crystal, space group, system, functional, remark, result, measured
CGe3Pb3Sn, No. 8, -, DFT-PBE, doubtful, DOS near E_F (about ±0.2 eV) 0.157 states/eV per atom, -
Sr2HfSnO6, P4/m, at 8 GPa, DFT-PBEsol, -, a 5.592 Å; cell length c 4.092 Å; calculated density 7.375 g/cm³; mean nearest-neighbour distance 2.134 Å; minimum distance from Sr to its nearest neighbors 2.554 Å; maximum distance from Sr to its first-shell neighbors 2.796 Å, -
HO3Ta, No. 167, at 4 GPa, HSE03, -, computed band gap E_g 3.62 eV, "HO3Ta (phase not stated): optical gap = 4.7 eV (powder, described as N-doped, UV-vis diffuse reflectance)"
GeSb4SnTe8, -, isolated sheet, HSE06@PBE, -, computed band gap E_g 0.47 eV, -
NbO6SnZr, No. 156, on the lattice of NbZrTiO6, DFT-PBE, -, mean nearest-neighbour distance 2.116 Å; average distance from the Sn site to its 8 nearest neighbors 2.201 Å, -
GeO4Zr, No. 119, at 6 GPa, DFT-PBEsol, -, a 3.778 Å; cell length c 10.12 Å; calculated density 5.240 g/cm³; mean nearest-neighbour distance 1.914 Å, -
As2GaIn, No. 156, -, DFT-PBE, -, lowest zone-center optical phonon frequency (negative if imaginary) 46.38 cm^-1, -
wurtzite GaN, -, +2% biaxial strain in the (0001) plane, PBE0@PBE, -, computed smallest valence-to-conduction band gap at the same k-point 3.577 eV, unstrained GaN (P63mc): band gap = 3.4 eV (bulk)
As2CrFeP6, No. 15, -, DFT-PBE, -, a 5.233 Å; b-axis length 10.82 Å; cell length c 11.48 Å; lattice angle β of the conventional cell 93.90 °, -
CaCu5-type Co5La, No. 191, -, SevenNet-0 (machine-learned potential), -, V/N 14.5 Å³ per atom, volume = 14.96 Å³/atom (diffraction)
Au2In3Sb, No. 160, +2% biaxial strain in the (0001) plane, PET-OMat-S (machine-learned potential), -, V/N 25.7 Å³ per atom, -
Nb2P3Ta, No. 8, +1.5% shear strain between [001] and [010], DFT-PBEsol, -, computed band gap E_g 0.00 eV, -